Simulation summary

DFT-PBEsol run on Co4NiIrCu2 (space group P2/m) finished: net moment = 0.9 μB/atom
HSE06@PBE run on HfZr3O8 (space group Amm2, No. 38), +1.5% biaxial strain parallel to (001), zero out-of-plane strain finished: calculated band gap = 5.9 eV
DFT (LDA) run on silicon (space group R-3m, No. 166), P = 10 GPa finished: density of states within about 0.4 eV of the Fermi level = 0.417 states/eV per atom
MS2 run on HfTiSi2O8 (space group I-4m2) (remark: doubtful: it includes the strain energy of another functional's geometry) finished: energy of formation = -3.1 eV/atom
vdW-DF run on MgCdTe2 (space group P3m1, No. 156) finished: calculated band gap = 1.3 eV
DFT-PBEsol run on SnTi3S8 (space group P-4) (remark: doubtful) finished: hole mass (harmonic mean over directions) = 1.706 m_e
GW (G0W0@PBE) run on rubidium fluoride (space group Fm-3m, No. 225), +1% uniaxial deformation along [110] finished: calculated band gap = 9.3 eV; vs expt.: unstrained RbF (rock salt, Fm-3m): band gap 10.3 eV (mostly low-temperature values)
PET-OMat-S (machine-learned potential) run on Ga3Al3P4As2 (space group Pmm2, No. 25) finished: shear modulus (Hill average) = 44.65 GPa, Young's modulus (Hill average) = 111.3 GPa, Poisson's ratio (Hill average) = 0.246, Vickers hardness (empirical estimate) = 6.742 GPa, longitudinal speed of sound in a polycrystal = 6.079 km/s, transverse speed of sound in a polycrystal = 3.528 km/s
DFT-PBEsol run on Na5LiSe6 (space group P-62m, No. 189), P = 6 GPa (remark: doubtful: the k-mesh, or the interpolation on it, may be too coarse) finished: density of states within about 0.4 eV of the Fermi level = 0.309 states/eV per atom
RPBE run on hexagonal sodium antimonide (remark: without LO-TO splitting) finished: top optical phonon = 194 cm-1
DFT-PBEsol run on HZO, 2D sheet finished: calculated band gap = 4.5 eV
WC run on wurtzite boron phosphide, P = 2.5 GPa finished: volume = 12 Å³/atom; vs expt.: BP (F-43m) at ambient pressure: volume 11.77 Å³/atom (diffraction)
MACE-MPA-0 (machine-learned potential) run on Ba2SrTi2SnO9 (space group Cmmm, No. 65) finished: lowest optical phonon at the zone centre (negative if imaginary) = -234.8 cm⁻¹
SCAN run on rock-salt titanium carbide finished: energy of formation = -1.0 eV/atom; vs expt.: formation enthalpy -186 kJ/mol, or -0.9639 eV/atom (298 K, calorimetry)
DFT-r2SCAN run on CdHgS2 (space group R3m, No. 160) finished: lattice constant a = 4.184 Å, lattice constant c = 20.43 Å, density = 6.066 g/cm³, mean distance to the nearest neighbour = 2.555 Å, shortest distance from S to its first shell of neighbours = 2.550 Å, longest distance from S to its first shell of neighbours = 2.570 Å
DFT (LDA) run on Mn2FeNi9 (space group P4/mmm, No. 123) finished: net moment = 1.2 μB/atom
DFT-PBE run on cubic lead hafnate (space group Pm-3m, No. 221), initial space group: Pm-3m finished: volume = 14 Å³/atom; vs expt.: PbHfO3 (Pbam): volume 14.12 Å³/atom (diffraction)
WC run on Au2PbPSb (space group Amm2, No. 38), ε_biax = +1.5% in the (001) plane finished: density of states within about 0.2 eV of the Fermi level = 0.401 states/eV per atom
DFT-PBE run on calcium metatantalate (space group P42/mnm, No. 136), ε_biax = +2.4% in the (100) plane (remark: doubtful) finished: energy relative to the unstrained cell = 12.22 meV/atom
revPBE run on InBeAs (space group P63/mmc) finished: volume = 22 Å³/atom
MACE-MPA-0 (machine-learned potential) run on AuCu2SbO4 (space group P2/m) (remark: without LO-TO splitting) finished: top optical phonon = 393 cm-1
DFT-r2SCAN run on HfCo3P2 (space group P6/mmm, No. 191) finished: net moment = 0.3 μB/atom
DFT-PBE run on Sc2Ge2Te5 (space group P-3m1, No. 164) (remark: doubtful: it includes the strain energy of another functional's geometry) finished: energy of formation = -0.7 eV/atom
PBE+D3(BJ) run on VW2NbS8 (space group Pmm2), -1.6% biaxial strain in the (010) plane finished: density of states within about 0.4 eV of the Fermi level = 0.346 states/eV per atom, spin polarisation near the Fermi level = -7.85 %, largest spin moment on one atom = 0.491 μB, energy relative to the unstrained cell = 7.406 meV/atom, mean in-plane stress, positive in tension = -4.368 GPa